Computed values

Zr2TiMoSi8 [P2], -1% uniaxial strain along [100] by DFT-PBE -> calculated band-gap energy 0.00 eV
Hg2PBr, atomically thin sheet by WC -> calculated band-gap energy 0.00 eV
matlockite-type SrFBr by DFT-r2SCAN -> calculated band-gap energy 5.84 eV
Rb5AgTe3 [P-62m, no. 189] by HSE06@PBE -> calculated band-gap energy 1.77 eV
vacancy-ordered double perovskite rubidium hexachlorotellurate [Fm-3m, no. 225] by GW (G0W0@PBE) -> calculated band-gap energy 4.37 eV [experimental value: optical gap 2.38 eV (300 K, diffuse reflectance)]
AlB3P4 [Pmm2, no. 25] by DFT-r2SCAN -> calculated band-gap energy 0.16 eV
In3GaN4 [C2/m], +0.8% biaxial strain in the (001) plane by DFT-PBEsol -> calculated band-gap energy 0.18 eV
β-iron phosphate by DFT-PBEsol (remark: not the ground state) -> calculated band-gap energy 1.00 eV
fergusonite lutetium tantalate [C2/c, no. 15] by PBE0@PBE -> calculated band-gap energy 6.64 eV
NiAl [P-3m1], on the lattice of TiAl by rev-vdW-DF2 -> calculated band-gap energy 0.00 eV [experimental value: unstrained NiAl (CsCl structure, Pm-3m): band gap 0 eV (metallic, no gap)]
Hf2SnSiO8 [Cmm2] by HSE06@PBE -> calculated band-gap energy 4.52 eV
Mo2SSe3, sheet, +1% uniaxial strain in its plane, at right angles to a shortest lattice vector by HSEsol -> calculated band-gap energy 2.09 eV